Q: What does HSE06@PBE give for a sheet of SnO (space group Pmn21) (2 layers)?
A: The calculated Eg (direct) is 3.279 eV.
As measured, bulk SnO (P4/nmm) has a smallest direct gap of 2.27 eV.

Task: estimate the rVV10 result for wurtzite MgSe (space group P63mc).
Answer: calculated Eg (direct) 2.477 eV
Experimentally, MgSe (zinc blende, F-43m) has a band gap of 4.05 eV (300 K).

Q: What does HSE06@PBE give for Zn2SSe (space group P3m1)?
A: The calculated Eg (direct) is 2.416 eV.

Q: What does LAK give for the (010) surface of marcasite-type OsP2 (space group Pnnm) (8.8 Å film)?
A: The calculated Eg (direct) is 0.898 eV.

Q: What does DFT-r2SCAN give for the YScN2 (1 1 0) surface (space group P4/mmm) (14.2 Å film)?
A: The calculated Eg (direct) is 0.447 eV.

Q: What does DFT-PBEsol give for Na4TlCl4Br (space group R-3m)?
A: The calculated Eg (direct) is 3.837 eV.

Q: What does PBE0@PBE give for the wurtzite gallium arsenide (11-20) surface (space group P63mc) (8.1 Å film)?
A: The calculated Eg (direct) is 2.880 eV.
In experiments on bulk GaAs (zincblende, F-43m), the band gap is 1.42 eV (300 K, spectroscopic ellipsometry).

Task: estimate the DFT-PBEsol result for Li9Bi2Sb (space group Immm).
Answer: calculated Eg (direct) 0.586 eV

Task: estimate the GLLB-SC result for the carbon (1 1 0) surface (space group Fd-3m) (15.1 Å film, hydrogen-capped).
Answer: calculated Eg (direct) 5.103 eV
As measured, bulk C (Fd-3m) has a smallest direct gap of 7.3 eV (ultraviolet reflectance with Kramers-Kronig analysis).

Task: estimate the DFT-PBEsol result for a (11-20) surface slab of K2PtC2 (about 10 Å thick (on the ordered crystal's own axes)).
Answer: calculated Eg (direct) 0.590 eV

Q: What does DFT-PBEsol give for the NaBaP (10-10) surface (space group P-62m) (13.6 Å film)?
A: The calculated Eg (direct) is 0.619 eV.

Task: estimate the DFT-r2SCAN result for a (110) surface slab of sodium lanthanum oxide (about 8 Å thick, with Lu for the outermost La).
Answer: calculated Eg (direct) 2.523 eV

Q: What does DFT-HSE06 give for Pb3S2Se (space group P-3m1)?
A: The calculated Eg (direct) is 0.679 eV.

Q: What does DFT-HSE06 give for Na2ThF6 (space group P-62m)?
A: The calculated Eg (direct) is 9.163 eV.

Q: What does vdW-DF-C09 give for the MgZnO2 (1 1 0) surface (space group P4/mmm) (8.6 Å film)?
A: The calculated Eg (direct) is 2.689 eV.
Experimentally, MgZnO2 (alloy, P63mc) has a band gap of 4.5 eV (film).

Q: What does DFT-r2SCAN give for the β-cristobalite silica (1 1 0) surface (space group I-42d) (12.5 Å film)?
A: The calculated Eg (direct) is 4.279 eV.
When bulk SiO2 (P42/mnm) is measured, the optical gap is 8.75 eV (single crystal, 290 K, optical absorption threshold).

Q: What does HSE06@PBE give for the MgCdS2 (11-20) surface (space group P3m1) (6.1 Å film)?
A: The calculated Eg (direct) is 3.519 eV.

Task: estimate the DFT (LDA) result for magnesium oxide.
Answer: calculated Eg (direct) 4.843 eV
In experiments on it, the band gap is 7.7 eV (rock salt).

Q: What does HSE06@PBE give for hexagonal gallium phosphide?
A: The calculated Eg (direct) is 2.137 eV.
In experiments on GaP (wurtzite, P63mc), the band gap is 2.13 eV (nanostructure, 4 K).

Task: estimate the optB88-vdW result for the SnSiGe2 (11-20) surface (space group P3m1) (6.1 Å film, hydrogen-capped).
Answer: calculated Eg (direct) 2.200 eV

Q: What does TPSS give for CsCNS (space group Pnma)?
A: The calculated Eg (direct) is 4.579 eV.

Q: What does HSE06@PBE give for a 2D form of 3R-molybdenum disulphide (2 layers)?
A: The calculated Eg (direct) is 2.267 eV.

Task: estimate the DFT-HSE06 result for the (10-10) surface of Mg2ZnO3 (space group P-3m1) (10.4 Å film).
Answer: calculated Eg (direct) 1.201 eV

Q: What does HSEsol give for the (11-20) surface of GaAlNP (space group P3m1) (7.0 Å film)?
A: The calculated Eg (direct) is 2.103 eV.